Calculated properties

When a (110)-oriented La3ScZn4 surface (P4/mmm) (4.9 Å slab) is calculated with hybrid DFT (HSE06) (remark: doubtful: it includes the strain energy of another functional's geometry), the surface energy is 0.88 J/m2.
In experiments on undoped ZnCN2 (I-42d), the band gap is 4.32 eV (indirect gap). When Cd substituting for Zn in ZnCN2 (I-42d) (1 in 12) is calculated with r²SCAN+D4, the calculated widest gap near the Fermi level is 3.686 eV and the calculated gap between filled and empty levels is 3.686 eV.
We ran DFT (PBEsol) on Au-site Zn (Zn_Au) in BaAu2Sn (R-3m) (sublattice concentration 1/16) and found that its substitution energy is 0.45 eV.
When HfZrTi2Sn2S12 (P1) is calculated with DFT-LDA, the hole mass (harmonic mean over directions) is 0.835 m_e.
We ran PET-OMat-S (machine-learned potential) on a neutral Sc antisite on the Ru site (Sc_Ru) in Sc3Ru2Ni (P4/mmm) (24-atom simulation cell, with respect to the elemental phases) and found that its formation energy is 1.57 eV.
When Y2Ir3Ga (P63/mmc) is calculated with r²SCAN+D3(BJ)-ATM+SOC, the density of states within about 0.4 eV of the Fermi level is 0.622 states/eV per atom.
We ran PET-MAD-S 1.6 (machine-learned potential) on a (100)-oriented CrB-type zirconium monosilicide surface (5.6 Å slab) and found that its surface energy is 2.38 J/m2.
When a (100)-oriented V2Pd surface (P4/nmm) (4.4 Å slab) is calculated with DFT (PBEsol), the calculated band gap is 0.00 eV.
We ran DFT (r2SCAN) on Pt5Al (C2/m) and found that its density of states within about 0.2 eV of the Fermi level is 0.769 states/eV per atom.
When a (010)-oriented In2Al surface (Fddd) (7.2 Å slab) is calculated with hybrid DFT (HSE06), the density of states within about 0.2 eV of the Fermi level is 0.441 states/eV per atom.
When Hg3ZnSeTe3 (Pmm2) is calculated with DFT (PBEsol), the volume is 31.4 Å³/atom.
When a (100) surface slab of AuGeTe4 (film thickness ~10 Å, plane indexed on the ordered lattice, S replacing the outermost Te atoms) is calculated with hybrid DFT (HSE06) (remark: doubtful), the density of states within about 0.2 eV of the Fermi level is 0.355 states/eV per atom.
We ran hybrid DFT (HSE06) on a (11-20)-oriented Ca2Mg2Cu surface (R-3m) (7.8 Å slab) (remark: doubtful: it includes the strain energy of another functional's geometry) and found that its surface energy is 0.66 J/m2.
When a (11-20)-oriented Na6AsBi surface (P-6m2) (10.5 Å slab) is calculated with hybrid DFT (HSE06), the mean distance to the nearest neighbour is 2.979 Å, the distance between the film's outermost nuclei is 8.786 Å and the shortest distance between two atoms is 2.835 Å.
When Ag-site Mg (Mg_Ag) in AgZn7Ga4 (P-3m1) (sublattice concentration 1/4) is calculated with r²SCAN+SOC, the substitution energy is -0.16 eV.
We ran DFT-LDA on a (100)-oriented BaPdSi3 surface (I4mm) (8.7 Å slab) (remark: doubtful: it includes the strain energy of another functional's geometry) and found that its surface energy is 1.01 J/m2.
When Al substituting for Ga in Ti4GaSn (P-6m2) (1 in 6) is calculated with DFT (PBEsol), the substitution energy is 0.32 eV.
When Hf4Zr2CN5 (C2/m) is calculated with DFT (PBEsol), the density of states within about 0.4 eV of the Fermi level is 0.290 states/eV per atom.
We ran r²SCAN+rVV10 on Ge-site Ga (Ga_Ge) in LaMnGe (P4/nmm) (sublattice concentration 1/8) and found that its density of states within about 0.4 eV of the Fermi level is 0.589 states/eV per atom, its spin polarisation near the Fermi level is -33.58 %, its net spin moment of the cell is 30.87 μB and its largest spin moment on one atom is 4.039 μB.
We ran hybrid DFT (HSE06) on PtNi3Al4 (I4/mmm) and found that its density of states within about 0.2 eV of the Fermi level is 0.307 states/eV per atom.
When Nb-site Pb (Pb_Nb) in A15 Nb3Pt (with 8.33% lead) is calculated with hybrid DFT (HSE06), the density of states within about 0.4 eV of the Fermi level is 0.650 states/eV per atom.
We ran DFT (r2SCAN) on a (100) surface slab of VPd2 (around 12 angstroms thick, outermost palladium swapped out for platinum) and found that its density of states within about 0.2 eV of the Fermi level is 0.906 states/eV per atom.
We ran DFT (PBEsol) on AmAs (Fm-3m) and found that its elastic constant C44 is 25.37 GPa, its largest spin moment on one atom is 5.850 μB, its Poisson's ratio (Hill average) is 0.252, its longitudinal speed of sound in a polycrystal is 3.513 km/s, its transverse speed of sound in a polycrystal is 2.024 km/s and its elastic Debye temperature is 230.2 K.
When the (11-20) surface of RhAuSn2 (P-3m1) (10.4 Å film) is calculated with DFT (PBEsol), the work function is 4.58 eV.
We ran vdW-DF-C09 on a neutral Ag antisite on the As site (Ag_As) (site 2 of 2) in Ba8AgAs5 (I-4) (28-atom supercell) (remark: doubtful: the moment doesn't fit the electron count, so bands are partly filled on this k-mesh) and found that its calculated widest gap near the Fermi level is 0.681 eV and its calculated gap between filled and empty levels is 0.000 eV.
We ran GW (G₀W₀@r²SCAN) on a (110)-oriented SrSiAs2 surface (I-42d) (7.5 Å slab) and found that its calculated smallest direct gap is 2.632 eV.
When Si-site In (In_Si) (site 2 of 2) in YSi3 (I4/mmm) (sublattice concentration 1/24) is calculated with DFT (r2SCAN), the lattice constant a is 7.278 Å, the lattice constant c is 10.86 Å, the mean distance from the doped site to its 5 nearest neighbours is 2.725 Å and the change in volume per atom is 1.874 %.
When Al substituting for Ga (12-fold site) in ZrMnGa5 (P4/mmm) (1 in 20) is calculated with DFT (PBEsol), the density of states within about 0.4 eV of the Fermi level is 0.530 states/eV per atom and the spin polarisation near the Fermi level is -30.92 %.
We ran rVV10 on TiSn4Se10 (C2/m) and found that its calculated band gap is 0.00 eV.
We ran r²SCAN+rVV10 on Ga substituting for Mo in scheelite-type CaMoO4 (I41/a) (1 in 4) (remark: doubtful: it includes the strain energy of another functional's geometry) and found that its substitution energy is 8.13 eV.
We ran OFR2 on Nb18AlB35 (R3m) and found that its density of states within about 0.4 eV of the Fermi level is 0.349 states/eV per atom.
When LiSr4Ta2NbO12 (I4/mmm) is calculated with DFT (r2SCAN), the mean electron effective mass is 0.88 m_e.